PET-OMat-S (machine-learned potential) predicts that RuMnHf₂ (Fm-3m, cubic) has a bulk elastic modulus of 168 GPa.

DFT-HSE06 predicts that AlN (aluminum nitride) (P4₂/mnm, tetragonal) ([110] axis strained uniaxially by +3%) has a computed minimum direct band gap of 5.119 eV. When AlN (F-43m) is measured, the smallest direct gap is 5.93 eV (film, spectroscopic ellipsometry).

DFT-HSE06 gives Au₂ScYGe₂ (P3m1, trigonal) a bulk elastic modulus of 107 GPa.

optB88-vdW predicts that CdSrRb₂Cl₆ (Fm-3m, cubic) has a formation energy per atom of -2.12 eV/atom.

DFT-HSE06 gives Al₂BaTe₄ (I422, tetragonal) a computed Eg of 2.30 eV.

EAM (force field) predicts that Mo₆TaTi (Amm2, orthorhombic) has a modulus of rigidity (Hill average) of 104.0 GPa, a modulus of elasticity (Hill average) of 270.9 GPa, a Poisson's ratio (Voigt–Reuss–Hill average) of 0.302, a longitudinal acoustic velocity (polycrystalline average) of 5.939 km s⁻¹, a S-wave velocity of the polycrystalline material of 3.164 km s⁻¹ and a Debye temperature from elastic constants of 417.1 K.

PET-MAD-S 1.6+D3(BJ) (machine-learned potential) gives TeAsI (P3m1, trigonal) an elastic constant C44 of 10.93 GPa and a Poisson's ratio (Voigt–Reuss–Hill average) of 0.240.

DFT-r2SCAN gives Mg₂CuPd (P4/mmm, tetragonal) a volume of 15.5 Å³/atom.

DFT-PBEsol predicts that CuNi₂Ru (P-6m2, hexagonal) (under biaxial strain of +0.5% in the (11-20) plane) has a volume of 11.6 Å³/atom.

r2SCAN+rVV10 gives Ti3Mn3Ir2RhSn3 (Imm2) a mixing energy relative to TiMnRhSn and TiMnIrSn in the F-43m structure of -0.365 meV/atom.

DFT-PBEsol predicts that Hf₂Na₂O₅ (C2/m, monoclinic) ([100] axis strained uniaxially by -0.75%) has a volume of 16.3 Å³/atom.

PET-MAD-S 1.6 (machine-learned potential) predicts that SrBa₂Br₆ (P-62m, hexagonal) has a formation energy per atom of -2.65 eV/atom.